r2SCAN run on Mg2SnGeP4 (I-4) finished: r2SCAN phonon thermal conductivity in the a direction at 300 K from Boltzmann transport theory = 17.74 W/m-K, κ_lat,b (300 K, BTE, r2SCAN) = 17.74 W/m-K, lattice thermal conductivity along [001] at 300 K obtained by solving the BTE with r2SCAN force constants = 19.37 W/m-K, MFP below which phonons contribute 50% of κ_lat at 300 K (r²SCAN, BTE) = 214.0 nm, isotropic average of the lattice thermal conductivity tensor at 300 K without isotopic disorder (phonon Boltzmann equation, r2SCAN meta-GGA) = 19.32 W/m-K, four-phonon scattering fraction for heat-carrying modes at 300 K from the Boltzmann transport equation with r2SCAN = 6.3 %
r2SCAN run on trigonal GaAl3As4 (No. 156) finished: r2SCAN phonon thermal conductivity in the a direction at 300 K from Boltzmann transport theory = 53.19 W/m-K, κ_lat,b (300 K, BTE, r2SCAN) = 53.19 W/m-K, lattice thermal conductivity along [001] at 300 K obtained by solving the BTE with r2SCAN force constants = 35.69 W/m-K, MFP below which phonons contribute 50% of κ_lat at 300 K (r²SCAN, BTE) = 236.2 nm, isotropic average of the lattice thermal conductivity tensor at 300 K without isotopic disorder (phonon Boltzmann equation, r2SCAN meta-GGA) = 47.84 W/m-K, four-phonon scattering fraction for heat-carrying modes at 300 K from the Boltzmann transport equation with r2SCAN = 11.0 %
r2SCAN run on MgNi3O7 (P63) finished: r2SCAN phonon thermal conductivity in the a direction at 300 K from Boltzmann transport theory = 24.87 W/m-K, κ_lat,b (300 K, BTE, r2SCAN) = 24.87 W/m-K, lattice thermal conductivity along [001] at 300 K obtained by solving the BTE with r2SCAN force constants = 4.54 W/m-K, MFP below which phonons contribute 50% of κ_lat at 300 K (r²SCAN, BTE) = 75.0 nm, isotropic average of the lattice thermal conductivity tensor at 300 K without isotopic disorder (phonon Boltzmann equation, r2SCAN meta-GGA) = 18.79 W/m-K, four-phonon scattering fraction for heat-carrying modes at 300 K from the Boltzmann transport equation with r2SCAN = 5.6 %
r2SCAN run on rhombohedral Sc2(CN2)3 (scandium carbodiimide) (No. 167) finished: r2SCAN phonon thermal conductivity in the a direction at 300 K from Boltzmann transport theory = 4.06 W/m-K, κ_lat,b (300 K, BTE, r2SCAN) = 4.06 W/m-K, lattice thermal conductivity along [001] at 300 K obtained by solving the BTE with r2SCAN force constants = 6.68 W/m-K, MFP below which phonons contribute 50% of κ_lat at 300 K (r²SCAN, BTE) = 15.7 nm, isotropic average of the lattice thermal conductivity tensor at 300 K without isotopic disorder (phonon Boltzmann equation, r2SCAN meta-GGA) = 4.94 W/m-K, four-phonon scattering fraction for heat-carrying modes at 300 K from the Boltzmann transport equation with r2SCAN = 36.5 %
r²SCAN+rVV10 run on orthorhombic CaNiCo2O6 (No. 63) finished: r2SCAN phonon thermal conductivity in the a direction at 300 K from Boltzmann transport theory = 47.22 W/m-K, κ_lat,b (300 K, BTE, r2SCAN) = 51.83 W/m-K, lattice thermal conductivity along [001] at 300 K obtained by solving the BTE with r2SCAN force constants = 9.40 W/m-K, MFP below which phonons contribute 50% of κ_lat at 300 K (r²SCAN, BTE) = 53.9 nm, isotropic average of the lattice thermal conductivity tensor at 300 K without isotopic disorder (phonon Boltzmann equation, r2SCAN meta-GGA) = 37.14 W/m-K, four-phonon scattering fraction for heat-carrying modes at 300 K from the Boltzmann transport equation with r2SCAN = 5.0 %
r²SCAN+rVV10 run on monoclinic Cs2BeGeTe4 (No. 15) finished: r2SCAN phonon thermal conductivity in the a direction at 300 K from Boltzmann transport theory = 0.65 W/m-K, κ_lat,b (300 K, BTE, r2SCAN) = 0.63 W/m-K, lattice thermal conductivity along [001] at 300 K obtained by solving the BTE with r2SCAN force constants = 0.26 W/m-K, MFP below which phonons contribute 50% of κ_lat at 300 K (r²SCAN, BTE) = 17.1 nm, isotropic average of the lattice thermal conductivity tensor at 300 K without isotopic disorder (phonon Boltzmann equation, r2SCAN meta-GGA) = 0.52 W/m-K, four-phonon scattering fraction for heat-carrying modes at 300 K from the Boltzmann transport equation with r2SCAN = 12.1 %
r²SCAN+rVV10 run on tetragonal MgZn3Te4 (No. 121) finished: r2SCAN phonon thermal conductivity in the a direction at 300 K from Boltzmann transport theory = 12.96 W/m-K, κ_lat,b (300 K, BTE, r2SCAN) = 12.96 W/m-K, lattice thermal conductivity along [001] at 300 K obtained by solving the BTE with r2SCAN force constants = 12.59 W/m-K, MFP below which phonons contribute 50% of κ_lat at 300 K (r²SCAN, BTE) = 394.6 nm, isotropic average of the lattice thermal conductivity tensor at 300 K without isotopic disorder (phonon Boltzmann equation, r2SCAN meta-GGA) = 13.22 W/m-K, four-phonon scattering fraction for heat-carrying modes at 300 K from the Boltzmann transport equation with r2SCAN = 21.8 %
r2SCAN run on HgZn2S3 (Fdd2) finished: r2SCAN phonon thermal conductivity in the a direction at 300 K from Boltzmann transport theory = 1.50 W/m-K, κ_lat,b (300 K, BTE, r2SCAN) = 1.69 W/m-K, lattice thermal conductivity along [001] at 300 K obtained by solving the BTE with r2SCAN force constants = 1.88 W/m-K, MFP below which phonons contribute 50% of κ_lat at 300 K (r²SCAN, BTE) = 50.7 nm, isotropic average of the lattice thermal conductivity tensor at 300 K without isotopic disorder (phonon Boltzmann equation, r2SCAN meta-GGA) = 1.71 W/m-K, four-phonon scattering fraction for heat-carrying modes at 300 K from the Boltzmann transport equation with r2SCAN = 25.4 %
r²SCAN+rVV10 run on tetragonal Ga4GeSb2Se (No. 121) finished: r2SCAN phonon thermal conductivity in the a direction at 300 K from Boltzmann transport theory = 10.20 W/m-K, κ_lat,b (300 K, BTE, r2SCAN) = 10.20 W/m-K, lattice thermal conductivity along [001] at 300 K obtained by solving the BTE with r2SCAN force constants = 9.32 W/m-K, MFP below which phonons contribute 50% of κ_lat at 300 K (r²SCAN, BTE) = 99.9 nm, isotropic average of the lattice thermal conductivity tensor at 300 K without isotopic disorder (phonon Boltzmann equation, r2SCAN meta-GGA) = 10.09 W/m-K, four-phonon scattering fraction for heat-carrying modes at 300 K from the Boltzmann transport equation with r2SCAN = 11.0 %
r2SCAN run on LiAlW2Si3N8 (P63/mmc) finished: r2SCAN phonon thermal conductivity in the a direction at 300 K from Boltzmann transport theory = 97.76 W/m-K, κ_lat,b (300 K, BTE, r2SCAN) = 97.76 W/m-K, lattice thermal conductivity along [001] at 300 K obtained by solving the BTE with r2SCAN force constants = 5.85 W/m-K, MFP below which phonons contribute 50% of κ_lat at 300 K (r²SCAN, BTE) = 246.3 nm, isotropic average of the lattice thermal conductivity tensor at 300 K without isotopic disorder (phonon Boltzmann equation, r2SCAN meta-GGA) = 72.64 W/m-K, four-phonon scattering fraction for heat-carrying modes at 300 K from the Boltzmann transport equation with r2SCAN = 3.7 %
r2SCAN run on orthorhombic Re2SeS3 (No. 44) finished: r2SCAN phonon thermal conductivity in the a direction at 300 K from Boltzmann transport theory = 21.88 W/m-K, κ_lat,b (300 K, BTE, r2SCAN) = 23.87 W/m-K, lattice thermal conductivity along [001] at 300 K obtained by solving the BTE with r2SCAN force constants = 22.90 W/m-K, MFP below which phonons contribute 50% of κ_lat at 300 K (r²SCAN, BTE) = 173.9 nm, isotropic average of the lattice thermal conductivity tensor at 300 K without isotopic disorder (phonon Boltzmann equation, r2SCAN meta-GGA) = 23.35 W/m-K, four-phonon scattering fraction for heat-carrying modes at 300 K from the Boltzmann transport equation with r2SCAN = 1.0 %
r²SCAN+rVV10 run on rhombohedral LaCo4Sn3Sb9 (No. 146) finished: r2SCAN phonon thermal conductivity in the a direction at 300 K from Boltzmann transport theory = 4.14 W/m-K, κ_lat,b (300 K, BTE, r2SCAN) = 4.14 W/m-K, lattice thermal conductivity along [001] at 300 K obtained by solving the BTE with r2SCAN force constants = 4.47 W/m-K, MFP below which phonons contribute 50% of κ_lat at 300 K (r²SCAN, BTE) = 68.5 nm, isotropic average of the lattice thermal conductivity tensor at 300 K without isotopic disorder (phonon Boltzmann equation, r2SCAN meta-GGA) = 4.29 W/m-K, four-phonon scattering fraction for heat-carrying modes at 300 K from the Boltzmann transport equation with r2SCAN = 6.1 %
r2SCAN run on orthorhombic Li2MgCrRe2B6P12 (No. 36) finished: r2SCAN phonon thermal conductivity in the a direction at 300 K from Boltzmann transport theory = 10.39 W/m-K, κ_lat,b (300 K, BTE, r2SCAN) = 9.99 W/m-K, lattice thermal conductivity along [001] at 300 K obtained by solving the BTE with r2SCAN force constants = 1.76 W/m-K, MFP below which phonons contribute 50% of κ_lat at 300 K (r²SCAN, BTE) = 39.7 nm, isotropic average of the lattice thermal conductivity tensor at 300 K without isotopic disorder (phonon Boltzmann equation, r2SCAN meta-GGA) = 7.67 W/m-K, four-phonon scattering fraction for heat-carrying modes at 300 K from the Boltzmann transport equation with r2SCAN = 7.6 %
r2SCAN run on tetragonal Sc2WO6 (No. 136) finished: r2SCAN phonon thermal conductivity in the a direction at 300 K from Boltzmann transport theory = 10.43 W/m-K, κ_lat,b (300 K, BTE, r2SCAN) = 10.43 W/m-K, lattice thermal conductivity along [001] at 300 K obtained by solving the BTE with r2SCAN force constants = 9.58 W/m-K, MFP below which phonons contribute 50% of κ_lat at 300 K (r²SCAN, BTE) = 51.5 nm, isotropic average of the lattice thermal conductivity tensor at 300 K without isotopic disorder (phonon Boltzmann equation, r2SCAN meta-GGA) = 10.19 W/m-K, four-phonon scattering fraction for heat-carrying modes at 300 K from the Boltzmann transport equation with r2SCAN = 7.1 %
r2SCAN run on tetragonal AgZn2BO4 (No. 121) finished: r2SCAN phonon thermal conductivity in the a direction at 300 K from Boltzmann transport theory = 7.25 W/m-K, κ_lat,b (300 K, BTE, r2SCAN) = 7.25 W/m-K, lattice thermal conductivity along [001] at 300 K obtained by solving the BTE with r2SCAN force constants = 5.29 W/m-K, MFP below which phonons contribute 50% of κ_lat at 300 K (r²SCAN, BTE) = 38.9 nm, isotropic average of the lattice thermal conductivity tensor at 300 K without isotopic disorder (phonon Boltzmann equation, r2SCAN meta-GGA) = 6.76 W/m-K, four-phonon scattering fraction for heat-carrying modes at 300 K from the Boltzmann transport equation with r2SCAN = 13.7 %
r2SCAN run on Sc2SeS2 (Immm) finished: r2SCAN phonon thermal conductivity in the a direction at 300 K from Boltzmann transport theory = 12.73 W/m-K, κ_lat,b (300 K, BTE, r2SCAN) = 9.78 W/m-K, lattice thermal conductivity along [001] at 300 K obtained by solving the BTE with r2SCAN force constants = 7.66 W/m-K, MFP below which phonons contribute 50% of κ_lat at 300 K (r²SCAN, BTE) = 37.0 nm, isotropic average of the lattice thermal conductivity tensor at 300 K without isotopic disorder (phonon Boltzmann equation, r2SCAN meta-GGA) = 10.20 W/m-K, four-phonon scattering fraction for heat-carrying modes at 300 K from the Boltzmann transport equation with r2SCAN = 12.6 %
r2SCAN run on tetragonal Hf3ZrO8 (No. 121) finished: r2SCAN phonon thermal conductivity in the a direction at 300 K from Boltzmann transport theory = 3.27 W/m-K, κ_lat,b (300 K, BTE, r2SCAN) = 3.27 W/m-K, lattice thermal conductivity along [001] at 300 K obtained by solving the BTE with r2SCAN force constants = 2.87 W/m-K, MFP below which phonons contribute 50% of κ_lat at 300 K (r²SCAN, BTE) = 1.3 nm, isotropic average of the lattice thermal conductivity tensor at 300 K without isotopic disorder (phonon Boltzmann equation, r2SCAN meta-GGA) = 3.14 W/m-K, four-phonon scattering fraction for heat-carrying modes at 300 K from the Boltzmann transport equation with r2SCAN = 16.0 %
r2SCAN run on monoclinic aluminum niobate (No. 12) finished: r2SCAN phonon thermal conductivity in the a direction at 300 K from Boltzmann transport theory = 14.73 W/m-K, κ_lat,b (300 K, BTE, r2SCAN) = 21.16 W/m-K, lattice thermal conductivity along [001] at 300 K obtained by solving the BTE with r2SCAN force constants = 15.19 W/m-K, MFP below which phonons contribute 50% of κ_lat at 300 K (r²SCAN, BTE) = 76.0 nm, isotropic average of the lattice thermal conductivity tensor at 300 K without isotopic disorder (phonon Boltzmann equation, r2SCAN meta-GGA) = 17.07 W/m-K, four-phonon scattering fraction for heat-carrying modes at 300 K from the Boltzmann transport equation with r2SCAN = 3.4 %; vs measured: thermal conductivity 2 W/(m K) (polycrystal, 90.6% dense, 298 K, laser flash with DSC heat capacity)
r2SCAN run on rhombohedral RbTlAl2O4 (No. 146) finished: r2SCAN phonon thermal conductivity in the a direction at 300 K from Boltzmann transport theory = 2.86 W/m-K, κ_lat,b (300 K, BTE, r2SCAN) = 2.86 W/m-K, lattice thermal conductivity along [001] at 300 K obtained by solving the BTE with r2SCAN force constants = 3.86 W/m-K, MFP below which phonons contribute 50% of κ_lat at 300 K (r²SCAN, BTE) = 2.9 nm, isotropic average of the lattice thermal conductivity tensor at 300 K without isotopic disorder (phonon Boltzmann equation, r2SCAN meta-GGA) = 3.20 W/m-K, four-phonon scattering fraction for heat-carrying modes at 300 K from the Boltzmann transport equation with r2SCAN = 14.5 %
r²SCAN+rVV10 run on Mg3CdSb8 (P1) finished: r2SCAN phonon thermal conductivity in the a direction at 300 K from Boltzmann transport theory = 2.61 W/m-K, κ_lat,b (300 K, BTE, r2SCAN) = 2.92 W/m-K, lattice thermal conductivity along [001] at 300 K obtained by solving the BTE with r2SCAN force constants = 3.43 W/m-K, MFP below which phonons contribute 50% of κ_lat at 300 K (r²SCAN, BTE) = 133.0 nm, isotropic average of the lattice thermal conductivity tensor at 300 K without isotopic disorder (phonon Boltzmann equation, r2SCAN meta-GGA) = 3.00 W/m-K, four-phonon scattering fraction for heat-carrying modes at 300 K from the Boltzmann transport equation with r2SCAN = 14.7 %
r²SCAN+rVV10 run on tetragonal Sr4Ga8Ge15 (No. 121) finished: r2SCAN phonon thermal conductivity in the a direction at 300 K from Boltzmann transport theory = 1.10 W/m-K, κ_lat,b (300 K, BTE, r2SCAN) = 1.10 W/m-K, lattice thermal conductivity along [001] at 300 K obtained by solving the BTE with r2SCAN force constants = 1.22 W/m-K, MFP below which phonons contribute 50% of κ_lat at 300 K (r²SCAN, BTE) = 19.1 nm, isotropic average of the lattice thermal conductivity tensor at 300 K without isotopic disorder (phonon Boltzmann equation, r2SCAN meta-GGA) = 1.15 W/m-K, four-phonon scattering fraction for heat-carrying modes at 300 K from the Boltzmann transport equation with r2SCAN = 18.4 %; vs measured: Sr4Ga8Ge15 (type I clathrate, Pm-3n): thermal conductivity 0.9 W/(m K) (298 K); Sr4Ga8Ge15 (type-I clathrate, Pm-3n): thermal conductivity 1 W/(m K) (298 K)
r2SCAN run on orthorhombic Sr2AgSc2Ge2VO12 (No. 73) finished: r2SCAN phonon thermal conductivity in the a direction at 300 K from Boltzmann transport theory = 2.77 W/m-K, κ_lat,b (300 K, BTE, r2SCAN) = 2.98 W/m-K, lattice thermal conductivity along [001] at 300 K obtained by solving the BTE with r2SCAN force constants = 3.22 W/m-K, MFP below which phonons contribute 50% of κ_lat at 300 K (r²SCAN, BTE) = 51.8 nm, isotropic average of the lattice thermal conductivity tensor at 300 K without isotopic disorder (phonon Boltzmann equation, r2SCAN meta-GGA) = 3.00 W/m-K, four-phonon scattering fraction for heat-carrying modes at 300 K from the Boltzmann transport equation with r2SCAN = 7.4 %
r2SCAN run on scheelite-type yttrium arsenate finished: r2SCAN phonon thermal conductivity in the a direction at 300 K from Boltzmann transport theory = 12.92 W/m-K, κ_lat,b (300 K, BTE, r2SCAN) = 12.92 W/m-K, lattice thermal conductivity along [001] at 300 K obtained by solving the BTE with r2SCAN force constants = 8.99 W/m-K, MFP below which phonons contribute 50% of κ_lat at 300 K (r²SCAN, BTE) = 29.7 nm, isotropic average of the lattice thermal conductivity tensor at 300 K without isotopic disorder (phonon Boltzmann equation, r2SCAN meta-GGA) = 11.62 W/m-K, four-phonon scattering fraction for heat-carrying modes at 300 K from the Boltzmann transport equation with r2SCAN = 2.8 %
r2SCAN run on rhombohedral Cs4HgGa12Sb6P4 (No. 146) finished: r2SCAN phonon thermal conductivity in the a direction at 300 K from Boltzmann transport theory = 0.84 W/m-K, κ_lat,b (300 K, BTE, r2SCAN) = 0.84 W/m-K, lattice thermal conductivity along [001] at 300 K obtained by solving the BTE with r2SCAN force constants = 0.85 W/m-K, MFP below which phonons contribute 50% of κ_lat at 300 K (r²SCAN, BTE) = 88.6 nm, isotropic average of the lattice thermal conductivity tensor at 300 K without isotopic disorder (phonon Boltzmann equation, r2SCAN meta-GGA) = 0.85 W/m-K, four-phonon scattering fraction for heat-carrying modes at 300 K from the Boltzmann transport equation with r2SCAN = 14.1 %